Simulation summary

* rhombohedral ClCu2H3O3 (R-3m, #166), under biaxial strain of +0.8% in the (10-10) plane: r²SCAN (remark: doubtful: the cell's symmetry or starting geometry may have kept it from a lower structure) volume 10.6 A^3/atom; vs measured: unstrained ClCu2H3O3 (R-3m): volume 10.50 Å³/atom (diffraction)
* tetragonal CdGaInSe4 (I-4, #82), biaxially strained by -4.5% in the (110) plane, cell otherwise fixed: PET-OMat-S (machine-learned potential) energy relative to the unstrained structure 28.98 meV atom⁻¹, avg. in-plane stress (+ = tension) -4.053 GPa
* monoclinic Ag3Li5MnO6 (Cc, #9): PBE+U volume 12.3 A^3/atom
* orthorhombic Ag3Au2In3 (Pmm2, #25), -4.5% uniaxial strain parallel to [100]: GGA-PBEsol volume 18.7 A^3/atom
* tetragonal Al6Co2Pt (P4/mmm, #123): LAK DOS near EF (about ±0.2 eV) 0.441 states/eV per atom
* orthorhombic MgPbS3Zn (Imm2, #44), under 6 GPa: DFT-LDA calculated energy band gap 0.30 eV
* tetragonal HgMg2Se4Zn (P4mm, #99): PBE+D3 DOS near EF (about ±0.2 eV) 0.108 states/eV per atom
* hexagonal HfLu (P-6m2, #187): WC calculated energy band gap 0.00 eV
* Ti2SiTe6 (C2/m), +2% biaxial strain in the (001) plane: rev-vdW-DF2 volume 28.7 A^3/atom
* SSe3Ti2, atomically thin sheet, same cell size and shape as Sn2SSe3: r²SCAN electron affinity χ 5.35 eV
* orthorhombic Al8Cu3Ir (C222, #21), under biaxial strain of -1.5% in the (010) plane: r²SCAN a 4.787 Å, b-axis length 8.561 Å, c-axis lattice parameter 8.478 Å, density 5.723 g cm⁻³, mean NN distance 2.503 Å, min. Ir–1NN distance 2.394 Å
* rhombohedral Sb2Se2Te (R-3m, #166), biaxially strained by +3% in the (0001) plane, cell otherwise fixed: GW (G0W0 from PBE) calculated Eg^dir 0.406 eV
* MnCoNi6 (C2/m): MEAM (force field) lowest ω_opt(Γ) (< 0 if imaginary) 143.0 cm⁻¹
* rhombohedral La3O6Sc (R3, #146), under biaxial strain of +0.8% in the (0001) plane: GGA-PBEsol energy relative to the unstrained structure 1.477 meV atom⁻¹, avg. in-plane stress (+ = tension) 1.891 GPa
* rhombohedral AgCo2Cu (R3m, #160), under biaxial strain of -1% in the (0001) plane: GGA-PBEsol magnetic moment 0.81 μB/atom
* orthorhombic HfO6Sr2Ti (Pmm2, #25), under biaxial strain of -3% in the (001) plane: r²SCAN a 3.905 Å, b-axis length 7.731 Å, c-axis lattice parameter 4.205 Å, density 6.509 g cm⁻³, mean NN distance 2.058 Å, min. Sr–1NN distance 2.630 Å
* tetragonal InPb4Te5 (I4/mmm, #139), -3% uniaxial strain parallel to [100]: MACE-MPA-0 (machine-learned potential) energy relative to the unstrained structure 3.890 meV atom⁻¹, uniaxial stress (+ tensile, − compressive) -1.189 GPa
* Hf3Ti2Si3 (P63/mcm): r²SCAN DOS near EF (about ±0.4 eV) 0.502 states/eV per atom
* hexagonal N2RuW (P6_3/mmc, #194): GGA-PBEsol volume 9.9 A^3/atom
* rhombohedral B4GaN5 (R3m, #160), under biaxial strain of +1% in the (10-10) plane: PET-OMat-S (machine-learned potential) energy relative to the unstrained structure 3.323 meV atom⁻¹, avg. in-plane stress (+ = tension) 7.367 GPa
* orthorhombic NbO10Ta3 (Pmm2, #25), biaxially strained by +1.5% in the (001) plane, cell otherwise fixed: GGA-PBE mh* (harmonic average over directions) 1.891 m0, energy relative to the unstrained structure 6.965 meV atom⁻¹, avg. in-plane stress (+ = tension) 6.147 GPa
* chalcopyrite LISe: GGA-PBEsol (remark: doubtful) c-axis lattice parameter 11.67 Å; vs measured: a = 5.807, c = 11.81 Å (powder)
* monoclinic SSe3Si2 (C2, #5): PET-OMat-S (machine-learned potential) (remark: without LO-TO splitting) highest optical phonon frequency at Γ 500 cm⁻¹
* indium(II) sulfide, atomically thin sheet, uniaxial ΔL/L0 = -1.5% along the in-plane direction orthogonal to a shortest lattice vector: GGA-PBE energy relative to the unstrained structure 1.313 meV atom⁻¹, uniaxial stress (tension positive) -0.814 N/m